Crystal  Symmetry  Case  Method  Remark  Result  experiment
InGaAl3As5  Imm2  (100) surface, 8.1 Å film  PBEsol  -  electron affinity 4.20 eV  -
alpha-quartz SiO2  P3221  (10-10) surface, 11.4 Å film  PBE+D3(BJ)  doubtful: the cell's symmetry or starting geometry may have kept it from a lower structure  electron affinity 4.78 eV  SiO2 (amorphous): electron affinity 0.9 eV (300 K, approximate)
InS (indium(II) sulfide)  Pnnm, no. 58  -  PBE  -  calculated smallest direct gap 1.711 eV  smallest direct gap 2.58 eV (orthorhombic, single crystal, 10 K, optical absorption)
CoNiGeSi  Pmm2  (110) surface, 4.4 Å film  r2SCAN  doubtful: the cells may differ in a second way, such as a distortion that only some of them made, so their differences needn't come from the stated change  density of states within about 0.2 eV of the Fermi level 0.830 states/eV per atom  -